Simulation summary

Q: What does LAK give for a sheet of Sc2Ge2S5 (P-3m1) (2 layers)?
A: The conduction band minimum below the vacuum level is 4.8 eV.

Q: What does DFT-LDA give for neutral antisite S on the Te sublattice in a sheet of STe2Y2 (supercell size: 35 atoms)?
A: The conduction band minimum below the vacuum level is 5.2 eV.

Q: What does rev-vdW-DF2 give for a sheet of PbSe (Cmcm) (3 layers)?
A: The conduction band minimum below the vacuum level is 3.7 eV.
As measured, PbSe (Fm-3m) has an electron affinity of 4.2 eV.

Q: What does GGA-PBEsol give for AsBaFZn (100) (P4/nmm, #129) (t_film = 8.4 Å)?
A: The conduction band minimum below the vacuum level is 2.6 eV.

Task: estimate the rev-vdW-DF2 result for a sheet of α-SnSe (Pnma) (3 layers).
Answer: conduction band minimum below the vacuum level 3.8 eV
When SnSe (orthorhombic (GeS-type, Pnma)) is measured, the electron affinity is 4.03 eV ((100) face, photoemission plus optical absorption).

Task: estimate the GGA-PBE result for a sheet of Cd2MgZnCl8.
Answer: conduction band minimum below the vacuum level 3.8 eV

Q: What does HSE give for PbSeSnTe (100) (P4/nmm, #129) (t_film = 4.4 Å)?
A: The conduction band minimum below the vacuum level is 3.3 eV.

Task: estimate the rSCAN result for the (001) surface of NaH (Fm-3m) (21.5 Å film).
Answer: conduction band minimum below the vacuum level 0.8 eV

Q: What does r²SCAN give for AlAsGa2Sb2 (11-20) (P3m1, #156) (t_film = 4.2 Å)?
A: The conduction band minimum below the vacuum level is 3.7 eV.

Task: estimate the GGA-PBEsol result for Si3Sn (11-20) (P3m1, #156) (6.0 Å layer with hydrogen surface passivation).
Answer: conduction band minimum below the vacuum level 3.1 eV

Q: What does DFT-LDA give for chalcopyrite CuInS2 (110) (t_film = 5.8 Å)?
A: The conduction band minimum below the vacuum level is 4.4 eV.
Experimentally, CuInS2 (chalcopyrite, I-42d) has an electron affinity of 4.04 eV.

Task: estimate the DFT-LDA result for In2S3 (0001) (R-3c, #167) (t_film = 11.7 Å).
Answer: conduction band minimum below the vacuum level 6.2 eV

Q: What does LAK give for the (101) facet of cooperite (PtS) (t_film = 12.1 Å)?
A: The conduction band minimum below the vacuum level is 4.7 eV.

Task: estimate the GGA-PBEsol result for AlGa5P6 (010) (Cm, #8) (t_film = 5.8 Å).
Answer: conduction band minimum below the vacuum level 5.0 eV

Q: What does GGA-PBE give for BaCaO6Zr2 (100) (Imm2, #44) (t_film = 11.8 Å) (remark: doubtful: the cells may differ in a second way, such as a distortion that only some of them made, so their differences needn't come from the stated change)?
A: The conduction band minimum below the vacuum level is 1.5 eV.

Q: What does GGA-PBEsol give for hexagonal diamond Sn (0001) (P63/mmc, #194) (15.2 Å layer with hydrogen surface passivation)?
A: The conduction band minimum below the vacuum level is 4.4 eV.